Compound  Symmetry  Case  Functional  Volume [A^3/atom]  measured
monoclinic BaSnAs  P2$_1$/m, No. 11  -  r2SCAN+SOC  32.8  -
MgZnS2  Pna21  -0.5% biaxial strain in the (001) plane  r²SCAN  21.0  -
tetragonal BaGa$_4$Si$_3$  P4/mmm, No. 123  -  r2SCAN+SOC  20.4  -
alpha-SnS  -  at 4.5 gigapascals  r²SCAN  22.6  SnS (Pnma) at ambient pressure: volume 24.19 Å³/atom (diffraction)
trigonal Co$_3$NiCu$_8$  P$\bar{3}$m1, No. 164  -  EAM (force field)  11.6  -
Ca2La2Ir  P4/mmm  -  PET-OMat-S (machine-learned potential)  37.3  -
monoclinic CoAgTe$_4$  P2/m, No. 10  at 0.5 gigapascals  r²SCAN  25.5  -
hexagonal TaIrCo  P6$_3$/mmc, No. 194  -  HSE  13.6  -
triclinic Cu$_3$Ag$_3$O$_2$  P1, No. 1  -  optB88-vdW  13.4  -
triclinic LiMgSc$_2$Pt$_2$  P$\bar{1}$, No. 2  -  vdW-DF3-opt2  17.6  -
CaIn2SnO6  R3  at 9 GPa  HISS  12.1  -
tetragonal LaCu$_2$GeSi  I4mm, No. 107  -  vdW-DF3-opt2  17.3  -